Simulation summary

Formula, Symmetry, Functional, Formation energy from the elements [eV/atom], experimental value
α′-Ga₂S₃, "Cc, No. 9", B3LYP, -0.80, formation enthalpy = -122.8 kcal/mol (298 K)
Heusler GaFeCo₂, -, MS2, -0.29, "formation enthalpy = -103.2 kJ/mol, or -0.2674 eV/atom (powder, 298 K, high-temperature direct synthesis calorimetry)"
α-Li₂O, -, optB88-vdW, -2.07, "formation enthalpy = -597.9 kJ/mol, or -2.066 eV/atom (cubic, 298.15 K)"
FeGa3, P42/mnm, rev-vdW-DF2, -0.23, "formation enthalpy = -99.2 kJ/mol (powder, 298 K, direct synthesis calorimetry)"
Pb₂RbCl₅, "P2₁/c, No. 14", rev-vdW-DF2, -1.56, -
Rh₂S₃, "Pbcn, No. 60", "PET-OMATPES (a learned potential that was trained on r2SCAN), at its own relaxed structure and not DFT's", -0.61, formation enthalpy = -262.8 kJ/mol (298 K)
AlSb, F-43m, "PET-MAD (a learned potential that was trained on r2SCAN), at its own relaxed structure and not DFT's", -0.26, formation enthalpy = -50.4 kJ/mol
chalcopyrite FeCuS₂, -, rev-vdW-DF2, -0.41, "formation enthalpy = -190.4 kJ/mol, or -0.4933 eV/atom (tetragonal, 298 K)"
NiYSb, "F4̄3m, No. 216", HSEsol, -1.12, -
Mo₄Y₂O₁₅, "P2₁/c, No. 14", LAK, -2.69, -
FeKO₂, "Pbca, No. 61", PBE+U, -1.79, "formation enthalpy = -691 kJ/mol (298 K, thermochemical tables)"
antifluorite Rb2S, Fm-3m, PBE, -1.01, formation enthalpy = -365 kJ/mol (298 K)
cubic Sc2O3, Ia-3, BLYP, -3.71, "formation enthalpy = -1870 kJ/mol, or -3.87 eV/atom"
double perovskite FeNaCs₂Cl₆, "Fm3̄m, No. 225", revTPSS, -1.55, -
fluorite-type SrCl2, Fm-3m, SCAN, -2.85, "formation enthalpy = -828.9 kJ/mol (cubic, 298 K)"
FeBiBa₂S₅, "Pnma, No. 62", r2SCAN, -1.44, -
TlPbI3, Cmcm, r2SCAN+D4, -0.76, -
AlCl₃, "C2/m, No. 12", r2SCAN+D3, -1.84, "formation enthalpy = -704 kJ/mol, or -1.82 eV/atom (monoclinic, 298.15 K)"
Sn₃HgCs₂S₈, "P2₁2₁2₁, No. 19", optB88-vdW, -0.68, -
pyrite-type RhSe₂, -, PBE, -0.40, -
MnP-type NiSi, Pnma, LAK, -0.31, formation enthalpy = -20.6 kcal/mol (298 K)
Hg₂Pt, "P4/mmm, No. 123", "r2SCAN+rVV10, corrected for spin-orbit coupling", -0.11, formation enthalpy = -5.5 kcal/mol
marcasite-type FeSe₂, "Pnnm, No. 58", r2SCAN+D4, -0.34, "formation enthalpy = -109 kJ/mol, or -0.376 eV per atom (give or take 0.052, at 298 K)"
Zr₂Nd₂O₇, "Fd3̄m, No. 227", HSE06, -3.60, formation enthalpy = -967.24 kcal/mol (298 K)
Heusler GaMnRu₂, -, vdW-DF2, -0.16, -
Li₂GeO₃, "Cmc2₁, No. 36", SCAN, -2.13, -
FeNaO₂, "Pna2₁, No. 33", LDA, -1.64, "formation enthalpy = -698.3 kJ/mol (orthorhombic, 298 K)"
CsCl-type CsI, Pm-3m, RPBE, -1.51, formation enthalpy = -348 kJ/mol (298 K)
9R-RuBaO₃, "R3̄m, No. 166", rVV10, -2.03, -
GaLiO₂, "Pna2₁, No. 33", r2SCAN, -2.22, -
CsCl-type CuY, -, SCAN, -0.29, formation enthalpy = -39 kJ/mol
Pd₃P₂S₈, "P3̄m1, No. 164", vdW-DF-cx, -0.32, -